First-principles data

DFT-PBEsol predicts that AgLi3Ge2O6 in P2_1 (remark: doubtful: the cell and its end members may not have kept one structure) has a mixing energy relative to Ag2GeO3 and Li2GeO3 in the P212121 structure of 10.91 meV atom⁻¹.
PET-OMAD-S (machine-learned potential) predicts that RhWTaTi in F-43m has a cell volume per atom of 15 Å^3/atom.
HSE03 predicts that CuAuZr2 in Cmmm (remark: without LO-TO splitting) has an ω_max(Γ) of 224 1/cm.
WC predicts that Rb2SiF2Cl4 in C2/m has a cell volume per atom of 24 Å^3/atom.
DFT-PBEsol gives Zn2HgMg2S5 in I-4m2 (at a pressure of 1.5 GPa) a lowest q = 0 optical phonon frequency ν_opt (minus sign if imaginary) of 31.88 1/cm, an average high-frequency dielectric constant of 5.777, a static refractive index n(0) averaged over directions of 2.404 and a birefringence n_∥ − n_⊥ relative to the optic axis of -0.074.
rVV10 predicts that CdCa2IBr5 in Cm (uniaxial strain ε = -1.2% along [010]) has an E(ε) − E(0) of 0.523 meV atom⁻¹ and a longitudinal stress in uniaxial tension (+) or compression (−) of -0.431 GPa.
DFT-r2SCAN predicts that ZrCs2BrCl5 in Cm has a total (electronic + ionic) dielectric constant of 7.
SG4 predicts that ZnAu3Sc2 in P-3m1 has a density of states within about 0.2 eV of the Fermi energy of 0.561 states/eV per atom.
rVV10 gives Sn3Ti2S7Se3 in P3m1 (uniaxial strain ε = -0.75% along [11-20]) (remark: doubtful: the cells may differ in a second way, such as a distortion that only some of them made, so their differences needn't come from the stated change) a mean nearest-neighbour distance of 2.564 Å and a minimum first-shell distance around S of 2.432 Å.
MS1 gives Ni6TaHf in P-6m2 a calculated band gap E_g of 0.0 eV.
Measurements on Cd (P63/mmc) find a volume of 21.59 Å³/atom (diffraction). DFT-r2SCAN predicts that hcp Cd in P63/mmc has a cell volume per atom of 22 Å^3/atom.
r2SCAN+D3(BJ) gives CdCa4 in P-1 a cell volume per atom of 36 Å^3/atom.
Experimentally, unstrained AlN (P63mc) has a volume of 10.43 Å³/atom (diffraction). SG4 predicts that B1 AlN (-1% (110) biaxial strain) has a cell volume per atom of 8 Å^3/atom.
DD-RSH-CAM gives Zn2MgSeTe2 in Imm2 a calculated band gap E_g of 2.9 eV.
In experiments on Te (P3121) at ambient pressure, the volume is 34.00 Å³/atom (diffraction). DFT-r2SCAN predicts that Te in R-3 (at a pressure of 1 GPa) has a cell volume per atom of 35 Å^3/atom.
DFT-PBEsol predicts that Si6CSn5 in C2 has an enthalpy of formation of 0.3 eV per atom.
DFT-PBEsol predicts that Sb2SiO5 in Cmc2_1 (remark: without LO-TO splitting) has an ω_max(Γ) of 1037 1/cm.
In experiments on unstrained TaB2 (P6/mmm), the band gap is 0 eV (metallic, no gap). SCAN predicts that AlB2-type TaB2 (-1.2% (10-10) biaxial strain) has a calculated band gap E_g of 0.0 eV.
AM05 predicts that ZnNb4C2P in P-6m2 has an enthalpy of formation of -0.7 eV per atom.
DFT-r2SCAN gives Cd4ZnS3Te2 in R3m (remark: doubtful: the gap is so narrow that the bands may be inverted) a m_h* (harmonic average over directions) of 0.221 m₀.
DFT-r2SCAN gives Mo4Nb3Ta in Pmmm an enthalpy of formation of -0.1 eV per atom.
rVV10 predicts that SnHf2S2Se4 in P3m1 (uniaxial strain ε = -2% along [11-20]) has a lowest q = 0 optical phonon frequency ν_opt (minus sign if imaginary) of 17.37 1/cm.
DFT-PBEsol predicts that BiSb3O2Se4 in Cm (remark: doubtful) has an average high-frequency dielectric constant of 18.98 and a static refractive index n(0) averaged over directions of 4.357.
DFT-HSE06 predicts that Ga3AsN2 in Cmc2_1 has a calculated min. direct gap of 2.324 eV.